Hf5C3P2 [#166] by vdW-DF-cx -> D(E) averaged from about 0.2 eV below to about 0.2 eV above EF 0.312 states/eV per atom
Ti3Pd2PtIn3 [#189], uniaxial strain ε = +3.6% along [0001] by DFT-HSE06 -> theoretical band gap Eg 0.00 eV
Cd2Ta3O8 [#12], same cell size and shape as Mg2Ta3O8 by DFT-r2SCAN -> D(E) averaged from about 0.4 eV below to about 0.4 eV above EF 0.259 states/eV per atom
Rb2AgBiF6 [#225], same cell size and shape as Rb2AgYF6 by DFT-HSE06 -> optical absorption threshold at 10 per micron 4.816 eV, power reflection coefficient at 589 nm 5.004 %, refractive index n (λ = 589 nm) 1.576, k at 589 nm 0.000, refractive index n (λ = 193 nm) 1.488, k at 193 nm 0.620
Bi2GeO5 [#36], uniaxial strain ε = -1.2% along [010] by DFT-PBEsol -> average electron effective mass 0.47 m_e
ordered Mg0.5Zn0.5O [#12] by DFT-HSE06 -> theoretical minimum direct band gap 4.059 eV; vs observed: Mg0.5Zn0.5O (alloy, P63mc): band gap = 4.5 eV (film)
Sn2PtS3Se3 [#156] by MACE-MPA-0+D3(BJ) (machine-learned potential) -> B0 41 GPa
Ag3AlS4 [#121] by MACE-MPA-0 (machine-learned potential) (remark: without LO-TO splitting) -> highest Γ-point phonon frequency 402 cm-1
Mg3Hg2Se5 [R3m] by SevenNet-l3i5 (machine-learned potential) -> B0 43 GPa
ZrTi2Pt3Si3 [P3m1], -1% biaxial strain in the (0001) plane by PET-OMat-S+D3(BJ) (machine-learned potential) -> volume per atom 17.0 Å³ per atom
FePt6Ni [P4/mmm] by PBEsol+DMFT -> largest persistent d-electron local moment in the paramagnet 2.915 μ_B, maximum short-time (τ = 0) d-shell moment 3.067 μ_B
Rb3K2LiP2 [#166] by TASK -> average electron effective mass 0.32 m_e
V3CdN2 [#194] by SevenNet-0 (machine-learned potential) -> shear modulus (VRH average) 16.33 GPa, E_VRH 47.05 GPa, C11 167.4 GPa, C12 139.1 GPa, C13 106.3 GPa, C33 156.6 GPa
Pd4AuIn [C2/m] by DFT-r2SCAN -> a-axis lattice constant 8.931 Å, cell parameter along the b axis 3.950 Å, unit cell dimension c 5.773 Å, volumetric mass density 12.67 g/cc, nearest-neighbor distance averaged over all atoms 2.816 Å, interaxial angle β in the conventional cell 108.4 deg
Ti7Fe4Co2 [C2/m], at 6 GPa by DFT-r2SCAN (remark: doubtful) -> D(E) averaged from about 0.4 eV below to about 0.4 eV above EF 0.901 states/eV per atom, spin polarization around the Fermi energy -0.56 %, max. atomic spin moment ms 2.194 μ_B
wurtz-kesterite Ag2ZnSiS4, +1.5% strain along [001], no Poisson relaxation by B3PW91 -> theoretical band gap Eg 3.20 eV; vs observed: unstrained Ag2ZnSiS4 (monoclinic, Pc): band gap = 3.28 eV (direct)
Sr3Ge2O7 [I4/mmm], +1.5% uniaxial strain along [110] by DFT-HSE06 -> theoretical band gap Eg 3.21 eV
HfSn2S6, freestanding sheet, biaxially strained in plane by +2.4% by SCAN -> electron affinity 5.74 eV
YLuSc2O6 [#164] by DFT-PBEsol -> enthalpy of formation -3.59 eV atom⁻¹
YVIr2Sb2 [#31] by DFT-HSE06 -> enthalpy of formation -0.89 eV atom⁻¹
HfSn2SSe5 [#156], uniaxial strain ε = -1.5% along [1-100] by PET-OMat-S+D3(BJ) (machine-learned potential) -> strain-induced change in total energy 1.683 meV per atom, stress along the uniaxial loading direction (positive for tension) -1.446 GPa
InYAl [#189] by DFT-r2SCAN -> enthalpy of formation -0.49 eV atom⁻¹
La4Pt3Au [#25] by DFT-r2SCAN -> D(E) averaged from about 0.2 eV below to about 0.2 eV above EF 0.754 states/eV per atom
ZrTaS2Te2 [#156], uniaxial strain ε = -2.4% along [1-100] by r2SCAN+D3(BJ) -> mean lateral strain ε_lat 0.538 %